Simulation summary

| Crystal | Symmetry | System | experiment | Functional | Remark | Result |
|---|---|---|---|---|---|---|
| Sc3Ta3Cd2 | P-4m2, No. 115 | +1% equibiaxial strain in (100) | - | PET-OMat-S (machine-learned potential) | - | energy difference ΔE with respect to the unstrained lattice 1.064 meV per atom; mean in-plane stress (negative in compression) 0.841 GPa |
| L12 MnPt3 | Pm-3m, No. 221 | - | net moment 1.01 μB/atom (give or take 0.08, on a bulk sample) | vdW-DF-C09 | - | magnetic moment per atom 1.0 μ_B/atom |
| Sc2V2CoCu | P4/mmm | - | - | vdW-DF-cx | - | DOS within ~0.2 eV of EF 0.802 states/eV per atom; spin polarization near EF 1.00 %; maximum local spin moment 0.597 μB |
| PbSn2SSe2 | P-3m1, No. 164 | -3.6% (11-20) biaxial strain, out-of-plane dimension fixed | - | PET-OMat-S (machine-learned potential) | without LO-TO splitting | highest-frequency Γ mode without LO–TO splitting 211 1/cm |
| Cd5HgSe3Te3 | Cm | -0.5% uniaxial strain along [100] | - | GGA-PBEsol | - | energy difference ΔE with respect to the unstrained lattice 0.107 meV per atom; axial stress under uniaxial loading (tensile positive) -0.169 GPa |
| SnSi5C6 | R3, No. 146 | - | - | PBE+D3(BJ) | doubtful: it includes the strain energy of another functional's geometry | formation energy -0.1 eV per atom |
| Pd7Ni6Hg6Al7 | R-3, No. 148 | - | - | GGA-PBE | - | formation energy -0.3 eV per atom |
| HfZrTi2O8 | Imm2, No. 44 | +1.6% (001) biaxial strain, out-of-plane dimension fixed | - | GGA-PBEsol | - | harmonic average of the effective mass of holes over crystal directions 2.614 m₀; energy difference ΔE with respect to the unstrained lattice 7.140 meV per atom; mean in-plane stress (negative in compression) 6.403 GPa |
| KLuS2 | R-3m | - | volume 24.61 Å³/atom (301 K, diffraction) | PET-OMat-S+D3(BJ) (machine-learned potential) | - | average volume per atom 24 Å³ per atom |
| InGaSe2 | - | 2D sheet, uniaxial strain εyy = -1.6%, y in-plane and ⊥ shortest lattice vector | - | GGA-PBE | doubtful | valence band maximum below the vacuum level 5.9 eV |
| La4BiSb | Fmm2 | - | - | GGA-PBE | - | average volume per atom 34 Å³ per atom |
| BaSrZn2O2S2 | Amm2, No. 38 | - | - | PET-OMat-S+D3(BJ) (machine-learned potential) | - | average volume per atom 18 Å³ per atom |
| NiTaNbMo3 | Cmm2, No. 35 | - | - | revPBE | - | DOS within ~0.2 eV of EF 0.745 states/eV per atom |
| HfWO5 | I4mm | at 6 GPa | - | PET-MAD-S 1.6 (machine-learned potential) | - | average volume per atom 18 Å³ per atom |
| scandium tantalate (ScTaO4) | C2/c, No. 15 | - | - | GGA-PBE | - | modulus of rigidity (Hill average) 57.28 GPa; VRH-averaged elastic modulus E 152.4 GPa; Poisson's ratio (Hill) 0.331; polycrystalline longitudinal sound velocity 5.649 km/s; transverse elastic wave velocity in the polycrystal 2.842 km/s |
| GaAlSb2 | R3m | - | - | GGA-PBEsol | - | average volume per atom 29 Å³ per atom |